Computed values

byströmite (MgSb₂O₆); DFT (r2SCAN); volume 11 Å^3/atom [measured: volume = 10.97 Å³/atom (diffraction)]
SrGdCuSe3 in Pnma; r2SCAN+rVV10; volume 25 Å^3/atom
La17YBi6O36 in P1; r2SCANh; volume 18 Å^3/atom
Nb8Fe in Fmmm; DFT (r2SCAN); volume 17 Å^3/atom
YLa₃O₆ in R-3; DFT (r2SCAN); volume 18 Å^3/atom
MoRb₂O₄ in Pnma; r2SCAN+rVV10; volume 20 Å^3/atom [measured: MoRb2O4 (C2/m): volume = 20.24 Å³/atom (diffraction)]
Zr₃Te₂ in I4/mmm; DFT (r2SCAN); volume 27 Å^3/atom
Ga₂Cd₃Te₆ in C2; r2SCAN+rVV10; volume 33 Å^3/atom
PtVO4 in I41md; r2SCAN+U+rVV10; volume 10 Å^3/atom
Mn₂LiF₇ in C2/c; r2SCAN+U; volume 11 Å^3/atom
In₄Sb₂S₉ in P2₁/m; HSE06+D3; volume 22 Å^3/atom
MnMg₂F₆ in P-31m; r2SCAN+rVV10; volume 11 Å^3/atom